DFT results

rSCAN predicts that Ca2Sb2SeSr2 (I4/mmm, #139) has a directionally averaged hole effective mass (harmonic mean) of 0.364 m₀. PBEsol predicts that AlHfInMgO6 (R3, #146) has a directionally averaged hole effective mass (harmonic mean) of 2.930 m₀. Measurements on unstrained CuMnO2 (triclinic low-temperature crednerite (C-1 setting), P-1) find an ordered moment of 3.03 μB (for Mn, 4 K, neutron powder diffraction). vdW-DF2 gives the copper manganese oxide CuMnO2 (P-1, #2) (uniaxial strain ε = +1% along [100]) a directionally averaged hole effective mass (harmonic mean) of 1.841 m₀ and a maximum site-projected spin moment of 3.491 Bohr magnetons. HSE06 gives O6PtSb2Sr (R3, #146) (remark: doubtful) a directionally averaged hole effective mass (harmonic mean) of 2.163 m₀.